Lattice constant a: theory against experiment

BaCuTeF (P4/nmm). Calculations give 4.426 Å with HSE, 4.419 Å with r²SCAN, 4.32 Å with LDA, 4.434 Å with GGA-PBE and 4.362 Å with GGA-PBEsol. Measurements give 4.43 Å (cell quoted from ICSD entry 245624).

BaVS3 (P63/mmc). Calculations give 6.585 Å with GGA-PBEsol. Experiment gives 6.713 Å (hexagonal, 300 K, synchrotron powder XRD).

ZrRh3B (Pm-3m). Calculations give 4.11 Å with r²SCAN. In the lab it is 4.094 Å (polycrystal).

Rb6OBr4 (R-3c). Calculations give 13.36 Å with GGA-PBE and 13.08 Å with r²SCAN. In the lab it is 13.078 Å (diffraction).